wurtzite ZnTe; r2SCAN meta-GGA; electronic permittivity by r2SCAN 7.64 [measured: ZnTe (F-43m): electronic permittivity 7.28]
dreyerite (BiVO4); r2SCAN meta-GGA; electronic permittivity by r2SCAN 5.34
Ac2 O3 (space group P-3m1); r2SCAN meta-GGA; electronic permittivity by r2SCAN 4.19
F2 H2 Mg1 Rb2 (space group I4/mmm); r2SCAN meta-GGA; electronic permittivity by r2SCAN 2.48
r-BN (space group R3m); r2SCAN meta-GGA; electronic permittivity by r2SCAN 3.72 [measured: BN (phase not stated): electronic permittivity 4.5]
S1 Se1 Tc1 (space group F-43m); r2SCAN meta-GGA; electronic permittivity by r2SCAN 17.08
In2 Li1 O6 Sb1 (space group Pmn21); r2SCAN meta-GGA; electronic permittivity by r2SCAN 3.79
Ba1 Cl1 Ga1 S4 Sr2 (space group I4/mcm); r2SCAN meta-GGA; electronic permittivity by r2SCAN 4.62
Cd1 S1 Se2 Si1 (space group C2221); r2SCAN meta-GGA; electronic permittivity by r2SCAN 5.37
Cs3 O3 Sb1 (space group P213); r2SCAN meta-GGA; electronic permittivity by r2SCAN 3.18
As1 Li5 O5 (space group C2/m); r2SCAN meta-GGA; electronic permittivity by r2SCAN 3.15
C1 F1 N2 Sc1 (space group Pmmm); r2SCAN meta-GGA; electronic permittivity by r2SCAN 3.60